Computed values

According to DFT-PBEsol, PtTiS3Se (space group Pm) (remark: doubtful) has a mean electron mass of 0.61 m_e.
According to DFT-PBEsol, zirconium platinum nickel silicide (Zr2PtNiSi4) (space group Cmc21) (Cmc21 order with 50% unlike pairs) has an energy of formation of -0.59 eV/atom.
At the BLYP level, iron carbide (Fe2C) (space group I4/mcm) (at 12 GPa) shows a density of states within about 0.2 eV of the Fermi level of 0.821 states/eV per atom, a spin polarisation near the Fermi level of -30.44 % and a largest spin moment on one atom of 1.642 μB.
According to DFT-PBEsol, PbCdSn2Se4 (space group P2/m) has a volume of 25.9 Å³/atom.
At the SG4 level, Ge5C (space group Fmmm) (on the lattice of Si5C) shows a theoretical band gap of 0.00 eV.
At the DFT-HSE06 level, lead cadmium zinc selenide (PbCd2ZnSe4) (space group Cm) (+1.6% biaxial strain in the (010) plane) shows a theoretical smallest direct gap of 1.851 eV, an energy relative to the unstrained cell of 3.069 meV/atom and a mean in-plane stress, positive in tension of 1.031 GPa.
According to evGW0@r2SCAN, SrSO (space group Imm2) (on the lattice of CaSO) has a theoretical band gap of 3.56 eV.
According to DFT-HSE06, the Mn-Fe-Ga compound MnFe5Ga6 (space group Immm) (remark: not the ground state) has a density of states within about 0.4 eV of the Fermi level of 0.224 states/eV per atom, a spin polarisation near the Fermi level of -6.72 % and a largest spin moment on one atom of 3.617 μB.
At the PET-OMat-S (machine-learned potential) level, the Ba-Ir-Au-In compound Ba2IrAuIn4 (space group Amm2) shows a lowest optical phonon at the zone centre (negative if imaginary) of 43.68 cm⁻¹.
At the DFT-r2SCAN level, lead oxide (PbO2) (space group Fm-3m) (at 3 GPa) shows a density of states within about 0.2 eV of the Fermi level of 0.237 states/eV per atom and a mean Fermi velocity of 2.154 10⁵ m/s.
According to PBEsol+SOC, cobalt gold silicide (CoAu7Si2) (space group I4/mmm) (remark: doubtful) has a density of states within about 0.2 eV of the Fermi level of 0.689 states/eV per atom.
According to DFT-r2SCAN, manganese cobalt bismuth sulfide (MnCo2Bi3S6) (space group C2/m) has a density of states within about 0.4 eV of the Fermi level of 0.402 states/eV per atom, a spin polarisation near the Fermi level of 22.76 % and a largest spin moment on one atom of 3.239 μB.
According to DFT-PBEsol, MgSr2BaAs2O (space group I4mm) has an energy of formation of -1.42 eV/atom.
At the DFT-PBEsol level, vanadium telluride (VTe) (space group Cmcm) shows a lattice constant a of 4.191 Å, a lattice constant b of 7.188 Å, a lattice constant c of 5.484 Å, a density of 7.179 g/cm³, a mean distance to the nearest neighbour of 2.756 Å and a shortest distance from V to its first shell of neighbours of 2.742 Å.
At the DFT-r2SCAN level, the Mn-Pd-Pt-Ni compound Mn6PdPt3Ni4 (space group P1) (remark: not the ground state) shows an energy of formation of -0.32 eV/atom.
According to PET-OMat-S (machine-learned potential), the Fe-Co-Pd-Mn compound Fe4CoPdMn2 (space group I4/mmm) (remark: without LO-TO splitting) has a top optical phonon of 251 cm-1.
At the DFT-r2SCAN level, rhombohedral CuLaO3 (-3% uniaxial strain along [0001], other dimensions held) shows a density of states within about 0.2 eV of the Fermi level of 0.244 states/eV per atom, an energy relative to the unstrained cell of 10.82 meV/atom and a uniaxial stress, positive in tension of -9.844 GPa.
At the DFT-r2SCAN level, wurtzite InN (+0.75% biaxial strain in the (0001) plane) (remark: without LO-TO splitting) shows a top optical phonon of 566 cm-1. As measured, InN (F-43m) has a highest zone-centre phonon of 457 cm⁻¹ (film, Raman scattering).
According to DFT-r2SCAN, scandium telluride (ScTe) (space group P63/mmc) (+2% biaxial strain in the (0001) plane, other dimensions held) has a density of states within about 0.2 eV of the Fermi level of 0.639 states/eV per atom, an energy relative to the unstrained cell of 8.817 meV/atom and a mean in-plane stress, positive in tension of 2.650 GPa.
At the r2SCAN+rVV10 level, TiLaNO2 (space group I212121) shows a mean electron mass of 1.09 m_e.
According to PBEsol+DMFT, the Cr-Pt-Au compound Cr3PtAu4 (space group P2/m) (+2.4% uniaxial strain along [100]) has a theoretical band gap of 0.00 eV.
At the r2SCAN+rVV10 level, titanium molybdenum rhenium sulfide (TiMoReS6) (space group P3m1) shows a volume of 18.2 Å³/atom.
According to DFT-HSE06, barium strontium hafnium sulfide (BaSrHfS4) (space group Cmmm) (+1% biaxial strain in the (001) plane) has a volume of 27.0 Å³/atom.
According to r2SCAN+rVV10, TiMoPt4Ag2 (space group P-4m2) has a net moment of 0.50 μB/atom.